DFT (LDA) run on InGaO3(0001) (R-3), thickness t = 18.8 Å (remark: doubtful: it includes the strain energy of another functional's geometry) finished: surface energy = 1.4 J/m²
DFT-PBEsol run on CoSi2 (R-3m), Au substituting for Co (AuCo), -1% biaxial strain in the (111) plane, 1/8 doping finished: substitution energy = 2.3 eV
DFT-r2SCAN run on Heusler TiCo2Sn (Fm-3m), Ni substituting for Co (NiCo), x_Ni = 25% finished: density of states within about 0.4 eV of the Fermi level = 0.404 states/eV per atom, net spin moment of the cell = 4.083 μB, largest spin moment on one atom = 1.343 μB
DFT (LDA) run on Ni3Zn2Sn2(001) (C2/m), thickness t = 9.4 Å finished: density of states within about 0.2 eV of the Fermi level = 0.544 states/eV per atom
DFT-PBE run on SiC(11-20) (P-6m2), thickness t = 6.2 Å finished: computed band gap = 0.8 eV [experiment: bulk SiC (6-layer polytype, P63mc): band gap = 3.02 eV (an indirect gap, less the exciton's binding energy, at 4.2 K, by photoluminescence)]
DFT-PBE run on antifluorite Na2Se(110), thickness t = 9.7 Å finished: mean distance to the nearest neighbour = 2.893 Å, distance between the film's outermost nuclei = 7.103 Å, shortest distance between two atoms = 2.876 Å
DFT-r2SCAN run on ordered Si0.375Ge0.625 (P-43m) finished: volume = 22 Å³ per atom
rev-vdW-DF2 run on 1T-FeCl2 finished: volume = 20 Å³ per atom [experiment: FeCl2 (R-3m): volume = 21.91 Å³/atom (diffraction)]
DFT-PBEsol run on C49 TiSi2 (Cmcm), (001) surface, 3.6 Å film (remark: doubtful: it includes the strain energy of another functional's geometry) finished: surface energy = 1.9 J/m²
DFT-r2SCAN run on Pb3Si2C3, As substituting for Pb (AsPb) (next to 1 C) in a sheet, x_As = 16.7% finished: density of states within about 0.4 eV of the Fermi level = 0.171 states/eV per atom
PET-OMat-S (machine-learned potential) run on InGaAlSb3 (Cm), neutral native Sb interstitial (Sb_i), relative to the pure elements, supercell of 36 atoms finished: defect formation energy = 2.5 eV
PET-OMAD-S (machine-learned potential) run on Be3Cu (C2/m) finished: bulk modulus = 129 GPa
DFT (LDA) run on Zr3CN (R-3), neutral native C interstitial (C_i), relative to the pure elements, supercell of 30 atoms (remark: doubtful: it includes the strain energy of another functional's geometry) finished: defect formation energy = -1.6 eV
DFT (LDA) run on wurtzite CdSe (P63mc), neutral Cd vacancy (VCd), 36-atom host supercell finished: mean outward shift of the defect site's first shell of neighbours = -0.247 Å, largest shift of a host atom = 0.290 Å
DFT-PBE run on orthorhombic NiGe(010) (Pnma), thickness t = 3.5 Å finished: mean distance to the nearest neighbour = 2.388 Å, distance between the film's outermost nuclei = 2.639 Å, shortest distance between two atoms = 2.388 Å
r²SCAN+rVV10 run on TiVS4 (P-3m1), neutral Ti vacancy (Vac_Ti), biaxial ε∥ = -2.4% on (0001), 24 atoms/cell finished: density of states within about 0.4 eV of the Fermi level = 0.596 states/eV per atom
DFT (LDA) run on Ag(001), thickness t = 8.0 Å finished: mean distance to the nearest neighbour = 2.799 Å, distance between the film's outermost nuclei = 5.926 Å, shortest distance between two atoms = 2.799 Å
HSE06@PBE run on ordered Ge0.5Si0.5O2(001) (P21/c), thickness t = 7.1 Å finished: electron affinity = 3.7 eV
DFT-PBE run on In2AlSbAs2(11-20) (P3m1), thickness t = 8.7 Å finished: surface energy = 0.4 J/m²
DFT-PBEsol run on Ge2Sb2Te5(010) (Cm), thickness t = 9.0 Å finished: surface energy = 0.2 J/m²
DFT-PBEsol run on cubic Ag2O(111) (Pn-3m), thickness t = 5.4 Å finished: ionization potential = 5.4 eV
DFT-PBE run on SiSSe, I substituting for Se (ISe) in a sheet, 1 of 12 replaced (remark: doubtful) finished: net spin moment of the cell = 0.328 μB, largest spin moment on one atom = 0.010 μB
DFT-PBEsol run on Rb2Hf2O5 (P4/mmm) finished: computed widest gap near the Fermi level = 1.855 eV, computed gap between filled and empty levels = 1.855 eV
DFT-PBE run on VMoH (Cm) finished: lowest optical phonon at the zone centre (negative if imaginary) = 155.5 cm⁻¹